Calculated properties

formula & symmetry & system & method & remark & result & measured \\
\hline
cubic diamond (C) & - & uniaxial strain ε = +0.8% along [001] & PBE+D4 & - & direction-averaged hole mass m$_h$ (harmonic mean) 0.343 m₀; energy relative to the unstrained structure 1.181 meV/atom; uniaxial tensile stress (negative in compression) 8.327 GPa & unstrained C (diamond, Fd-3m): hole mass 1.1 m_e (300 K) \\
geikielite (MgTiO$_3$) & - & - & LDA+U & - & volume 10 A^3/atom & volume 10.25 Å³/atom (diffraction) \\
BeZnSeTe & R3m, #160 & uniaxial strain ε = +3% along [0001] & GGA-PBEsol & - & a-axis lattice constant 3.952 Å; c lattice constant 20.00 Å; density 5.174 g/cm³; avg. NN distance r$_{NN}$ 2.344 Å; shortest bond length from Zn to its first coordination sphere 2.451 Å; longest Zn–neighbour distance in the first coordination sphere 2.663 Å & - \\
ordered In$_{0.5}$Sc$_{0.5}$N & P3m1, #156 & - & PBEsol on HSE06 bands with spin–orbit coupling & - & mean mobility of electrons over crystal directions at room temperature 610.3 cm²/(V s); electron mobility in the ab plane at room temperature 747.4 cm²/(V s); c-axis electron mobility μ$_n$ (300 K) 336.3 cm²/(V s); orientation-averaged mobility of holes at room temperature 16.45 cm²/(V s); 300 K ab-plane hole mobility μ$_h$ 24.56 cm²/(V s) & - \\
PtMg & P2$_1$3, #198 & - & GGA-PBE & - & density of states within about 0.2 eV of the Fermi energy 0.378 states/eV per atom & - \\
AlB2-type NbB$_2$ & P6/mmm, #191 & +2% equibiaxial strain in (11$\bar{2}$0) & CHGNet 0.3.0 (machine-learned potential) & without LO-TO splitting & highest-frequency Γ mode without LO–TO splitting 547 1/cm & - \\
ordered AlAs$_{0.75}$P$_{0.25}$ & P$\bar{4}$3m, #215 & - & GFN1-xTB (tight binding) & - & volume 22 A^3/atom & - \\
Bi$_2$O$_2$Se & I4/mmm, #139 & - & PBE+D4 & - & direction-averaged hole mass m$_h$ (harmonic mean) 0.490 m₀ & hole mass 0.3 m_e (single crystal, transverse, ARPES) \\
In$_2$AlPSb$_2$ & I$\bar{4}$m2, #119 & - & GGA-PBEsol & without LO-TO splitting & highest-frequency Γ mode without LO–TO splitting 326 1/cm & - \\
BaCu2Se2 & I4/mmm & - & PBEsol+U & - & computed VBM–CBM gap 0.6 eV & BaCu2Se2 (Pnma): band gap 1.63 eV (diffuse reflectance) \\
VB$_2$ & P6/mmm, #191 & at the lattice parameters of TaB$_2$ & GGA-PBEsol & - & avg. NN distance r$_{NN}$ 1.995 Å; mean V-site bond distance (CN = 12) 2.423 Å & - \\
2H-SiC & - & -0.8% equibiaxial strain in (11$\bar{2}$0) & MEAM (force field) & - & volume 10 A^3/atom & unstrained SiC (P63mc): volume 10.34 Å³/atom (diffraction) \\
ordered In$_{0.5}$Al$_{0.5}$N & P3m1, #156 & - & MS2 & - & computed smallest direct gap 1.028 eV & In0.5Al0.5N (alloy, wurtzite, P63mc): optical gap 2.56 eV (film, sputtered on sapphire, degenerate n-type 10^20-10^21 cm-3, Burstein-Moss shifted) \\
PbFCl-type LaSF & - & +3% equibiaxial strain in (001) & PBE0@PBE & - & computed VBM–CBM gap 3.4 eV & unstrained LaSF (tetragonal, PbFCl type, P4/nmm): optical gap 3.0 eV (diffuse reflectance) \\
B3N2P & I-4m2 & on the lattice of B3N2As & LDA & - & computed VBM–CBM gap 1.4 eV & - \\
MgO & - & -0.5% equibiaxial strain in (001) & GGA-PBEsol & - & G$_{Hill}$ 127.5 GPa; Hill-averaged Young's modulus 302.9 GPa; energy relative to the unstrained structure 0.493 meV/atom; mean in-plane stress σ$_∥$ (positive = tensile) -1.681 GPa; Hill-averaged Poisson ratio 0.188 & unstrained MgO (Fm-3m): shear modulus 128 GPa (recommended reference value G0, fully dense), Young's modulus 300 GPa (298 K), Poisson's ratio 0.18 (298 K) \\
GaAlSb2 & P-4m2 & - & HSE06@PBE & - & computed VBM–CBM gap 1.0 eV & - \\
TiN & - & uniaxial strain ε = +2.4% along [001] & GGA-PBE & - & density of states within about 0.2 eV of the Fermi energy 0.437 states/eV per atom; mean carrier speed at the Fermi energy 6.830 10⁵ m/s; intraband plasma frequency ω$_p$ (isotropic average) 7.562 eV; bare in-plane plasma frequency ω$_p$,ab 7.638 eV; Drude plasma frequency for light polarized along c 7.407 eV; direction-averaged resistivity scaling figure of merit (ρ$_{0λ}$) 6.084 10⁻¹⁶ Ω m² & unstrained TiN (Fm-3m): plasma energy 7 eV \\
ordered Ga$_{0.5}$Al$_{0.5}$N & P3m1, #156 & - & RPBE & - & direction-averaged hole mass m$_h$ (harmonic mean) 0.648 m₀ & - \\
TaWSi$_4$ & P4/mmm, #123 & - & MACE-MPA-0 (machine-learned potential) & - & formation energy per atom -0.4 eV atom⁻¹ & - \\
InAlPSb & P3m1, #156 & - & r²SCAN & - & m$_e$* 0.11 m₀ & - \\
NaZn$_2$ & Fd$\bar{3}$m, #227 & - & GGA-PBEsol & - & B$_0$ 43 GPa & - \\
ordered Mg$_{0.5}$Zn$_{0.5}$O & R$\bar{3}$m, #166 & - & PET-OMAD-S (machine-learned potential) & - & frequency of the lowest Γ-point optical mode (negative values denote imaginary frequencies) 173.9 1/cm & - \\
2H-CuYO$_2$ & P6$_3$/mmc, #194 & - & GGA-PBEsol & - & volume 15 A^3/atom & - \\
OsO$_2$ & P4$_2$/mnm, #136 & - & WC & doubtful & density of states within about 0.2 eV of the Fermi energy 0.462 states/eV per atom & - \\
ordered Cd$_{0.5}$Mg$_{0.5}$Se & R3m, #160 & - & PET-OMAD-S (machine-learned potential) & - & B$_0$ 49 GPa & - \\
ZnSe & - & +2.25% equibiaxial strain in (001) & GGA-PBE & - & m$_e$* 0.10 m₀ & unstrained ZnSe (F-43m): electron mass 0.14 m_e (298 K) \\
Nb & - & uniaxial strain ε = -3% along [110] & TPSS & - & computed VBM–CBM gap 0.0 eV & unstrained Nb (Im-3m): band gap 0 eV (a metal, no gap) \\
rock-salt ScSb & Fm-3m & at 6 GPa & PBE+SOC & - & density of states within about 0.2 eV of the Fermi energy 0.183 states/eV per atom; mean carrier speed at the Fermi energy 7.279 10⁵ m/s & - \\
BN & F-43m & -1.5% biaxial strain in the (001) plane & GGA-PBEsol & - & density 3.594 g/cm³; avg. NN distance r$_{NN}$ 1.550 Å; shortest bond length from B to its first coordination sphere 1.550 Å; longest B–neighbour distance in the first coordination sphere 1.550 Å; (001) out-of-plane strain 0.684 % & unstrained BN (cubic, F-43m): density 3.51 g/cm³ \\
LuRh$_2$ Laves phase & - & - & PET-OMAD-S (machine-learned potential) & - & volume 17 A^3/atom & volume 16.58 Å³/atom (diffraction) \\
zinc-blende GaAs & F-43m & -0.5% uniaxial strain along [110] & PET-OMat-S (machine-learned potential) & - & energy relative to the unstrained structure 0.201 meV/atom; uniaxial tensile stress (negative in compression) -0.523 GPa & - \\